Computed values

| crystal | space group | method | B0 [GPa] | observed |
|---|---|---|---|---|
| Cu₂Mg₁₀Zn₁₃Te₂₄ (copper magnesium zinc telluride) | Pm, No. 6 | DFT (r2SCAN) | 44 | - |
| TiTaW₃Cd intermetallic | P4/nmm, No. 129 | DFT (PBEsol) | 178 | - |
| Ni₅Zn₄Si₂ (nickel zinc silicide) | Immm, No. 71 | DFT (r2SCAN) | 165 | - |
| CsMgBi intermetallic | P6₃/mmc, No. 194 | DFT (r2SCAN) | 19 | - |
| Cd₃I₅ (cadmium iodide) | P3̄m1, No. 164 | r²SCAN+rVV10 | 18 | - |
| CdZn₂Sn₃O₉ (cadmium zinc tin oxide) | P3c1, No. 158 | DFT (r2SCAN) | 189 | - |
| BCo₃₅O₃₆ | Pm, No. 6 | r²SCAN+U | 144 | - |
| Ni₄In₂N (nickel indium nitride) | I4₁/amd, No. 141 | DFT (r2SCAN) | 155 | - |
| Tl2Sc7N6 | P63/mmc | r²SCAN+rVV10 | 152 | - |
| TcFe₂Pd₅ intermetallic | I4/mmm, No. 139 | DFT (r2SCAN) | 172 | - |
| WCrGe | I4/mmm | DFT (r2SCAN) | 168 | - |
| CIY | C2/m, No. 12 | r²SCAN+rVV10 | 31 | bulk modulus 37 GPa (layered monoclinic C2/m, 300 K, neutron powder diffraction under pressure) |